DFT results

[r2SCAN meta-GGA] Li5Mg5Ga2 (space group C2/m, no. 12): calculated band gap E_g = 0.0 eV
[r²SCAN+U] tristrontium tungstate (Sr3WO6) (space group I41, no. 80), no spin: calculated band gap E_g = 3.4 eV
[r2SCAN meta-GGA] GaCrO3 (space group R3c, no. 161): calculated band gap E_g = 2.6 eV
[HSE06 hybrid DFT] gamma-InSe (space group R3m): calculated band gap E_g = 1.1 eV; vs measured: band gap = 1.25 eV (γ, single crystal, 298 K, PL peak energy, exfoliated multilayer flake about 20 nm thick, photoluminescence)
[r²SCAN+U] Bi2NiO6 (space group Pbcn, no. 60): calculated band gap E_g = 0.0 eV
[HSE06 hybrid DFT] Be5Te3Se2 (space group I-4m2, no. 119): calculated band gap E_g = 2.7 eV
[HSE06 hybrid DFT] Ba11Zr5Sb6O33 (space group R3m, no. 160): calculated band gap E_g = 3.0 eV
[DD-RSH-CAM with spin-orbit coupling] GaAl3N4 (space group P3m1, no. 156): calculated band gap E_g = 5.5 eV; vs measured: GaAl3N4 (alloy, P63mc): band gap = 5.2 eV (film, doped, 295 K, photoluminescence)
[HSE06+D3] GaSCl (space group Pnnm, no. 58): calculated band gap E_g = 4.4 eV
[r2SCAN meta-GGA] ScZr2B4C (space group P63/mmc, no. 194): calculated band gap E_g = 0.0 eV
[DD-r²SCANH with spin-orbit coupling] Ag2TiS3 (space group P31m, no. 157): calculated band gap E_g = 1.2 eV
[HSE06 hybrid DFT] SrCdSi (space group F-43m, no. 216): calculated band gap E_g = 1.0 eV
[r2SCAN meta-GGA] TmGeO (space group P63mc, no. 186) (remark: 4f levels left out): calculated band gap E_g = 0.8 eV
[r2SCAN meta-GGA] Re4Os2Ir (space group P21/m, no. 11): calculated band gap E_g = 0.0 eV
[SCAN] TiRuO4 (space group Cmmm, no. 65): calculated band gap E_g = 0.1 eV
[HSE06 hybrid DFT] GaGe6Sb (space group I-42m): calculated band gap E_g = 0.4 eV
[HSE06 hybrid DFT] SnTa2O6 (space group P2/c): calculated band gap E_g = 3.1 eV
[HSE06 hybrid DFT] Si2C3H6 (space group Fd-3m): calculated band gap E_g = 3.7 eV
[HSE06 hybrid DFT] Cu2GaAlO4 (space group C2/m, no. 12): calculated band gap E_g = 3.0 eV; vs measured: CuAl0.5Ga0.5O2 (alloy, R-3m): band gap = 2.84 eV (optical absorption)
[DD-RSH-CAM with spin-orbit coupling] ZnBe2O3 (space group Imm2, no. 44): calculated band gap E_g = 7.0 eV
[TASK] zinc silicate (Zn2SiO4) (space group Pc, no. 7): calculated band gap E_g = 4.6 eV; vs measured: Zn2SiO4 (willemite, R-3): band gap = 5.4 eV
[GW (G0W0@r²SCAN)] HgIn2Se2 (space group P-6m2), start: r²SCAN: calculated band gap E_g = 1.6 eV
[HSE06 hybrid DFT] K4ZnO3 (space group Cc): calculated band gap E_g = 2.9 eV
[r²SCAN+rVV10] K6InO3 (space group C2/m): calculated band gap E_g = 0.0 eV